Calculated properties

We ran rSCAN on MnFe₂Ni₃ intermetallic (space group P4/mmm) (biaxial ε∥ = -0.5%, (001) plane) and found that its net spin moment is 1.80 μ_B/atom.
We ran PBE+U on AgRh₃Fe₂O₈ (silver rhodium iron oxide) (space group R3m) and found that its net spin moment is 0.00 μ_B/atom.
When a nanosheet of Zr₂VWSe₈ (zirconium vanadium tungsten selenide) (in the unit cell of Zr₂VWS₈) is calculated with PBEsol (remark: doubtful), the net spin moment is 0.13 μ_B/atom.
When Fe2Pt3PdNi2 (space group Pmm2) is calculated with PBEsol, the net spin moment is 1.14 μ_B/atom.
We ran HSEsol on Ni₂Sc₂N₃Cl₃ (space group P6̄m2) and found that its net spin moment is 0.35 μ_B/atom.
When CrBSnO₅ (space group P3₁21) is calculated with PBE+U, the net spin moment is 0.12 μ_B/atom.
We ran PBE on FeCoNi₂ intermetallic (space group F4̄3m) and found that its net spin moment is 1.41 μ_B/atom.
When FeAu₂Ni intermetallic (space group P4/mmm) is calculated with PBE (remark: not the ground state), the net spin moment is 0.94 μ_B/atom.
We ran PBE on Cr₂Ni₆P₃ (chromium nickel phosphide) (space group Pmmn) and found that its net spin moment is 0.35 μ_B/atom.
When ZrVO₄ (zirconium vanadium oxide) (space group Pnna) is calculated with r2SCAN, the net spin moment is 0.17 μ_B/atom.
When MoFeGe (molybdenum iron germanide) (space group P6̄2m) is calculated with r2SCAN (remark: not the ground state), the net spin moment is 0.91 μ_B/atom.
When B2 MnAu is calculated with r2SCAN (remark: not the ground state), the net spin moment is 2.17 μ_B/atom.
We ran PBEsol on cubic FeKRb₂F₆ (in the unit cell of Rb₂KScF₆) and found that its net spin moment is 0.50 μ_B/atom.
When RuMnO₄ (ruthenium manganese oxide) (space group Pmmm) (biaxial ε∥ = -3%, (001) plane) is calculated with PBEsol, the net spin moment is 0.02 μ_B/atom.
When Fe₂HfSi₂ (iron hafnium silicide) (space group Pbcm) (biaxial ε∥ = -3%, (100) plane) is calculated with PBE, the net spin moment is 0.22 μ_B/atom.
When Mn3FeGe4 (space group R3) (at 4 GPa) is calculated with LAK, the net spin moment is 1.16 μ_B/atom.
When VFe₆Co₅ intermetallic (space group Cmmm) (+2.25% [100]/[010] shear strain) is calculated with WC (remark: doubtful), the net spin moment is 1.93 μ_B/atom.
We ran r2SCAN on VMgB₃O₇ (space group Cmme) and found that its net spin moment is 0.00 μ_B/atom.
We ran WC on Fe2TiO4 (space group Fd-3m) and found that its net spin moment is 1.14 μ_B/atom. As measured, it has a saturation moment per atom of 0.029 μB (ulvöspinel, in a saturating field, approximate; weak net moment of a nominal antiferromagnet).
We ran PBE+U on NaMgFeF₆ (sodium magnesium iron fluoride) (space group P3̄1c) and found that its net spin moment is 0.00 μ_B/atom.
When CoLi₂C₂O₆ (space group Fdd2) is calculated with r2SCAN, the net spin moment is 0.00 μ_B/atom.
When Fe₃AlH (iron aluminum hydride) (space group Pm3̄m) (alternating spin-up and spin-down (111) planes) is calculated with PBE, the net spin moment is 0.00 μ_B/atom.
We ran r2SCAN on YGdCuO₄ (yttrium gadolinium copper oxide) (space group Cmcm) and found that its net spin moment is 1.00 μ_B/atom.
We ran r2SCAN on CsZnNiF₆ (cesium zinc nickel fluoride) (space group Imma) and found that its net spin moment is 0.00 μ_B/atom.
When manganese selenate (MnSeO₄) (space group Cmcm) is calculated with r2SCAN (remark: not the ground state), the net spin moment is 0.83 μ_B/atom.
When Bi₂FeScO₆ (bismuth iron scandium oxide) (space group R3) (in the unit cell of Bi₂FeAlO₆) is calculated with LDA+U, the net spin moment is 0.50 μ_B/atom.
When Li2MnSiO4 (space group Fmm2) (+1% biaxial strain in the (100) plane, other dimensions held) is calculated with PBEsol, the net spin moment is 0.00 μ_B/atom.
We ran PBEsol on L12 Ni₃Pt and found that its net spin moment is 0.58 μ_B/atom. In the lab, it shows a saturation moment per atom of 0.38 μB (Cu3Au type (L1_2), ordered, annealed, ordered; extrapolated to 0 K).
We ran PBE on ZrFeAuIn intermetallic (space group P4mm) and found that its net spin moment is 0.33 μ_B/atom.
When Ti₂Nb₃CrN₆ (titanium niobium chromium nitride) (space group P3m1) (+2% axial strain in the [112̄0] direction) is calculated with WC, the net spin moment is 0.18 μ_B/atom.
When L10 iron palladium (P = 2.5 GPa) is calculated with r2SCAN, the net spin moment is 1.74 μ_B/atom. As measured, Fe0.5Pd0.5 (alloy, Fm-3m) at ambient pressure has a saturation moment per atom of 1.604 μB.
When Li₂Ni₃F₈ (lithium nickel fluoride) (space group R3̄m) is calculated with LDA+U, the net spin moment is 0.46 μ_B/atom.